## MnFe4Pt4Ni (space group P4mm), Ru substituting for Fe (site 2 of 4), 25% Ru
r2SCAN results
remark: not the ground state; doubtful
cell parameter a: 2.729 Å
cell length c: 18.43 Å
avg. dopant–NN distance (12 neighbors): 2.750 Å
volume change per atom: 0.916 %

## Cs2MnF5 (space group P4/mmm), Co atom occupying a Mn lattice site (CoMn), 1/4 substitution
MS1 results
remark: not the ground state; doubtful: the moment doesn't fit the electron count, so bands are partly filled on this k-mesh
net spin magnetic moment per cell: 14.39 μB
maximum site-projected spin moment: 3.546 μB

## La2Sc2Ge2N (space group I4/mmm), (100) surface, 10.9 Å film
r²SCAN+SOC results
remark: doubtful: it includes the strain energy of another functional's geometry
surface energy σ: 1.37 J m-2

## CrB2 (space group P6_3/mmc), neutral vacancy on the B sublattice (VB) (site 3 of 3), supercell size: 48 atoms, chemical potential limit: B-rich
PBEsol results
E_f: 3.10 eV

## Cu3Nb2O8 (space group P-1), Sc atom occupying a Cu lattice site (ScCu) (site 2 of 2), 16.7% Sc doping
HSE12 results
remark: not the ground state; doubtful
calculated width of the largest electronic gap close to EF: 2.724 eV
lab value: Cu3Nb2O8 (P-1): band gap = 2.5 eV (film, 145 nm, 295 K, UV-vis absorption edge)

## MgZnO2 (space group P4/nmm)
r2SCAN results
cell parameter a: 2.998 Å
cell length c: 8.472 Å

## K2PtSb2 (100) surface (space group Cmcm), 13.8 Å slab
r2SCAN results
E_vac − E_CBM: 2.29 eV

## Cs2MgMnCl6 (space group I4/mmm)
r²SCAN+rVV10 results
maximum site-projected spin moment: 4.572 μB

## Ti2VCN2 (space group I4mm)
PBEsol+DMFT results
maximum long-time d-shell magnetic moment in the paramagnetic phase: 0.883 μB
largest instantaneous d-shell moment m_inst: 1.960 μB

## tetragonal Pt2Si, Re atom occupying a Si lattice site (ReSi), 1/8 substitution
r2SCAN results
energy of substitution: 4.36 eV

## Sc8Ir2Cu3AuIn2 (space group Pm)
HISS+SOC results
remark: doubtful: it includes the strain energy of another functional's geometry
Sc4IrCu2In–Sc4IrAu2In mixing energy (R-3m endmembers as reference): -0.798 meV/atom

## SrAuBiSe3 (space group P21/m)
HSE06 results
calculated HOMO-LUMO gap: 0.000 eV